DFT results

compound & symmetry & theory & result & experimental value \\
\hline
RuAgO3 & R-3c & r2SCAN+rVV10 & maximum magnetic moment on an individual atom 1.34 μ_B; magnetisation μ0M 0.00 T; magnetic energy difference ΔE = E_other − EFM (lowest-energy other order) -135 meV per magnetic atom & - \\
NiFeF6 & P-1 & r2SCAN+U & maximum magnetic moment on an individual atom 4.02 μ_B; magnetisation μ0M 0.00 T; magnetic energy difference ΔE = E_other − EFM (lowest-energy other order) -32 meV per magnetic atom & - \\
Fe9Co3O16 & P2 & r2SCAN+U & maximum magnetic moment on an individual atom 3.95 μ_B; magnetisation μ0M 0.27 T; magnetic energy difference ΔE = E_other − EFM (lowest-energy other order) -185 meV per magnetic atom & - \\
L12-ordered PtFe3 & - & GGA-PBEsol & maximum magnetic moment on an individual atom 2.16 μ_B; magnetisation μ0M 0.00 T; abs(P(EF)) 0.0 %; magnetic energy difference ΔE = E_other − EFM (lowest-energy other order) -8 meV per magnetic atom & ordered moment = 2.7 μB (for Fe); Fe0.75Pt0.25 (alloy, Fm-3m): saturation moment per atom = 2.2 μB (magnetization) \\
MnTiSb2 & P-3m1 & GGA-PBE & maximum magnetic moment on an individual atom 3.31 μ_B; magnetisation μ0M 0.50 T; abs(P(EF)) 16 %; magnetic energy difference ΔE = E_other − EFM (lowest-energy other order) 29 meV per magnetic atom & - \\
CrNaF3 perovskite & - & r2SCAN+rVV10 & maximum magnetic moment on an individual atom 3.07 μ_B; magnetisation μ0M 0.00 T; magnetic energy difference ΔE = E_other − EFM (lowest-energy other order) -1 meV per magnetic atom & - \\
NiCaF5 & C2/c & r2SCAN+U & maximum magnetic moment on an individual atom 0.90 μ_B; magnetisation μ0M 0.00 T; magnetic energy difference ΔE = E_other − EFM (lowest-energy other order) -37.2 meV per magnetic atom & - \\
Pd3VB & Pm-3m & GGA-PBE & maximum magnetic moment on an individual atom 2.62 μ_B; magnetisation μ0M 0.58 T; abs(P(EF)) 24 %; magnetic energy difference ΔE = E_other − EFM (lowest-energy other order) 53 meV per magnetic atom & - \\
FeLiGe2O6 & C2/c & r2SCAN+U & maximum magnetic moment on an individual atom 3.98 μ_B; magnetisation μ0M 0.00 T; magnetic energy difference ΔE = E_other − EFM (lowest-energy other order) -10 meV per magnetic atom & FeLiGe2O6 (P21/c): ordered moment = 4.48 μB (for Fe, at 1.5 K, by neutron diffraction) \\
NiFe3Ca2As4 & Ibam & r²SCAN & maximum magnetic moment on an individual atom 2.78 μ_B; magnetisation μ0M 0.00 T; abs(P(EF)) 0.0 %; magnetic energy difference ΔE = E_other − EFM (lowest-energy other order) -150 meV per magnetic atom & - \\
BeCoFeV & P4/nmm & r²SCAN & maximum magnetic moment on an individual atom 0.24 μ_B; magnetisation μ0M 0.01 T; abs(P(EF)) 51 % & - \\
SrMn2N2 & P-3m1 & r2SCAN+rVV10 & maximum magnetic moment on an individual atom 3.42 μ_B; magnetisation μ0M 0.00 T; magnetic energy difference ΔE = E_other − EFM (lowest-energy other order) -629 meV per magnetic atom & - \\